Calculated properties

When Zn2SSe (space group No. 156) (+1.5% biaxial strain in the (0001) plane) is calculated with RPBE, the average volume per atom is 23.2 Å^3/atom.
In experiments on unstrained SiC (F-43m), the volume is 10.35 Å³/atom (diffraction). We ran EDIP (force field) on 3C-SiC (space group F-43m) (-1% biaxial strain in the (001) plane) and found that its average volume per atom is 10.2 Å^3/atom.
We ran PET-MAD-S 1.6 (machine-learned potential) on a sheet of WSSe and found that its average in-plane Young's modulus of the sheet is 125.2 N/m.
When In2AlP3 (space group No. 164) (P-3m1 order with 17% unlike pairs) is calculated with LAK (remark: doubtful: it includes the strain energy of another functional's geometry), the formation enthalpy is -0.09 eV/atom.